Computed values

Compound & Symmetry & System & Functional & Remark & Result & observed \\
\hline
cubic InLi$_{3}$ & Fm-3m & - & PBE & - & B$_{0}$ 26 GPa & - \\
triclinic Na$_{6}$AsPS$_{4}$Se$_{4}$ & P1 & -1% biaxial strain in the (001) plane & HSE06@PBE & - & computed lowest direct band-gap energy E$_{dir}$ 1.928 eV & - \\
orthorhombic NbBiCa$_{2}$O$_{6}$ & Pmm2 & - & PBEsol & - & volume 16.3 Å³ per atom & - \\
tetragonal HfGeSi$_{2}$O$_{8}$ & I-4m2 & - & PBE & doubtful: it includes the strain energy of another functional's geometry & heat of formation -2.42 eV per atom & - \\
trigonal Zn$_{3}$S$_{2}$Se & P3m1 & +3% biaxial strain in the (0001) plane & PET-OMAD-S (machine-learned potential) & - & volume 21.1 Å³ per atom & - \\
monoclinic Al$_{2}$GaN$_{3}$ & Cm & -0.5% biaxial strain in the (001) plane & rev-vdW-DF2 & - & computed E$_{g}$ 3.14 eV & Al2GaN3 (alloy, P63mc): band gap 4.87 eV (film, optical transmittance and reflectance) \\
Fe2Pt3Ni3 & Pmmm & - & PET-OMat-S (machine-learned potential) & - & heat of formation -0.19 eV per atom & - \\
trigonal Zn$_{2}$Co$_{2}$Ca$_{3}$P$_{4}$ & P-3m1 & - & PBE & - & lattice parameter a 3.903 Å; c-axis length 15.35 Å & - \\